DFT results

[HSE06@PBE] SnGeSi2O8 [Pm], +1.5% biaxial strain in the (001) plane, other dimensions held: calculated minimum vertical band gap = 3.831 eV
[PBE0] Ga2AlN3 [P-3m1], keeping the AlSc2N3 lattice: calculated minimum vertical band gap = 3.498 eV; vs measured: Ga2AlN3 (alloy, P63mc): band gap = 4.09 eV (film, photoluminescence peak)
[LAK] Nb2TaP3 [P-3m1] (remark: doubtful: it includes the strain energy of another functional's geometry): formation energy = -0.5 eV per atom
[PBE] Fe3BP [Cmcm]: net magnetization = 0.7 μB per atom
[GW (G0W0 from PBE)] ordered Mg0.5Zn0.5Se [P3m1], biaxial ε∥ = +1.6%, (0001) plane: calculated minimum vertical band gap = 2.747 eV
[PBE] KBiTe2 [R-3m], +0.8% biaxial strain in the (0001) plane: elastic strain energy = 0.702 meV/atom, mean in-plane stress σ∥ (positive = tensile) = 0.367 GPa
[PBEsol] ordered TlCl0.5Br0.5 [Amm2]: formation energy = -0.9 eV per atom
[LDA] Zn5MgO6 [Cm], biaxial ε∥ = +0.8%, (001) plane: mean atomic volume = 12 Å³/atom
[PBEsol] Ag5FBr4 [I4/mmm], at a pressure of 6 GPa: mean atomic volume = 21 Å³/atom
[r2SCAN+rVV10] ZrGeSi [F222]: electronic DOS in a window of about ±0.2 eV centered on the Fermi energy = 0.311 states/eV per atom
[HSE03] rocksalt lead telluride, uniaxial strain ∥ [001]: +1.5%: calculated Eg = 1.1 eV; vs measured: unstrained PbTe (rock salt, Fm-3m): band gap = 0.31 eV (300 K)
[PBE+D3(BJ)] PbSiCl6 [P312], +1.5% shear strain between [11-20] and [0001] (remark: doubtful): hole eff. mass (directional harmonic avg.) = 2.730 m_0
[PBEsol] Mn3AlC [Pm-3m]: mean atomic volume = 11 Å³/atom
[PBEsol] Ru2CaPbO6 [I-42m]: electronic DOS in a window of about ±0.2 eV centered on the Fermi energy = 0.739 states/eV per atom, spin polarization near the Fermi level = -30.29 %, largest local magnetic moment (spin contribution) = 0.742 μ_B
[PBEsol] CuNi [Cmmm]: ⟨vF⟩ = 3.447 10⁵ m/s, ΔE relative to P4/mmm = 17.03 meV/atom
[r²SCAN] GaY2N3 [P-3m1], at a pressure of 10 GPa: modulus of rigidity (Hill average) = 90.22 GPa, Young's modulus E in the Hill approximation = 238.3 GPa, second-order elastic constant C11 = 360.7 GPa, second-order elastic constant C12 = 173.4 GPa, second-order elastic constant C13 = 132.5 GPa